Computed values

* strontium hydrogen phosphate [P1̄, no. 2]: HSE06 with spin-orbit coupling where it matters, over all directions average electron effective mass 0.47 mₑ
* Y-Fe-Al compound YFeAl₂ [Cmcm, no. 63], (0 1 0) slab: r2SCAN meta-GGA work function 2.82 eV
* copper germanium sulfide [Imm2, no. 44], (0 1 0) slab: r2SCAN meta-GGA specific surface energy 0.38 J/m²
* ZrMoO4 [I41/amd]: r2SCAN+U highest magnetic moment on any atom 1.31 Bohr magnetons, magnetization 0.37 T, energy of the lowest non-ferromagnetic order relative to the ferromagnetic state 1 meV per magnetic atom
* Ca₂AuSb (calcium gold antimonide) [Fm3̄m, no. 225], (1 1 1) slab: r2SCAN meta-GGA valence band maximum below the vacuum level 3.14 eV
* Sr₂YSbO₆ [Fm3̄m, no. 225]: r2SCANh average volume per atom 14.2 A^3/atom
* Tl₄Y₇UCl₂₈ (thallium yttrium uranium chloride) [P1, no. 1]: r2SCAN+rVV10 average volume per atom 27.1 A^3/atom
* (NH₄)₃CsSn₄Cl₁₂ [I23, no. 197]: r2SCAN+rVV10 density 2.73 g/cm^3, crystal binding energy relative to isolated atoms 3.26 eV/atom
* Na₃AsO₃S [R3c, no. 161], (112̄0) slab: r2SCAN+rVV10 electron affinity (semilocal DFT) 1.25 eV, ionization potential (semilocal DFT) 5.16 eV
* CsYTiNbO₆F [P2₁, no. 4], (1 0 0) slab: HSE06, as a correction to r2SCAN HSE06 ionization potential 7.97 eV, electron affinity (EA) from the HSE06 hybrid functional 3.11 eV
* Sr-Ca-Ni-Ir compound SrCa₂Ni₃Ir₃ [P2, no. 3]: r2SCAN meta-GGA modulus of rigidity (G) 58 GPa, tensile modulus 151 GPa
* zinc iodide [Ibam, no. 72]: HSE06+D3 average volume per atom 35.8 A^3/atom
* Ga₃Al₅O₁₂ (gallium aluminum oxide) [R3, no. 146]: r2SCAN meta-GGA modulus of rigidity (G) 139 GPa, tensile modulus 351 GPa
* Lu₃Hf₁₃AsTe₃₁ [P3m1, no. 156], (0001) slab: the study of adsorption in HSE06 (starting from r2SCAN's structures) COOH adsorption energy (HSE06) -0.77 eV
* W₉S₁₇ (tungsten sulfide) [C2/m, no. 12], (0 0 1) slab, slab: large: the study of adsorption in HSE06+D4 (starting from r2SCAN+rVV10's structures) E_ads of CO (HSE06+D4) -0.93 eV
* Ga₃₃O₄₇ (gallium oxide) [Pm, no. 6]: r2SCAN meta-GGA (remark: with most of the surface rearranged) particle elongation (Gibbs–Wulff construction) 1.04, surface area fraction of the dominant form on the equilibrium crystal shape 55 %, particle sphericity from the Wulff construction 0.78
* Sr₃Ge₂Te₆ [R3̄c, no. 167]: HSE06 hybrid DFT theoretical minimum direct band gap 1.80 eV, theoretical Eg^SOC 1.66 eV, density 4.75 g/cm^3, decomposition energy ΔEd (compound minus competing phases) 60 meV per atom
* Nd₃Cu₂Hf(PO₄)(SO₄)₃(TeO₃)₄ [P1, no. 1]: r2SCAN+U density 5.28 g/cm^3, decomposition energy ΔEd (compound minus competing phases) 28 meV per atom
* 1T'-tantalum ditelluride [C2/m, no. 12]: r2SCAN+D4 particle elongation (Gibbs–Wulff construction) 1.04, flatness of the equilibrium crystal habit 2.53, surface area fraction of the dominant form on the equilibrium crystal shape 50 %, area-weighted mean surface energy from the Wulff construction 0.31 J/m², energy of formation of a 5 nm nanocrystal -0.350 eV/atom, particle sphericity from the Wulff construction 0.77
* Sc-Os-Au-Ga compound Sc₆Os₆AuGa₁₆ [Fm3̄m, no. 225], He at an interstitial site: r2SCAN meta-GGA He–host binding energy for a single guest atom -0.52 eV, relaxation volume of one He interstitial 4.0 Å^3, change in total cell magnetisation on addition of one helium atom 0.00 Bohr magnetons
* Ag12AuV11F72 [P2/m]: r2SCAN meta-GGA enthalpy of formation -2.44 eV/atom
* ZnFe2(AsO4)2(OH)2 [P21/c]: r2SCAN+U average volume per atom 11.1 A^3/atom; vs observed: volume = 10.94 Å³/atom (diffraction)
* KIn₃Cl₄ (potassium indium chloride) [R3m, no. 160], (123̄2) slab: r2SCAN+rVV10 (remark: perhaps lowered by a distortion) specific surface energy 0.25 J/m²
* Cs₃RbPtTe (cesium rubidium platinum telluride) [Pmn2₁, no. 31], (0 1 2) slab: r2SCAN+rVV10 specific surface energy 0.31 J/m²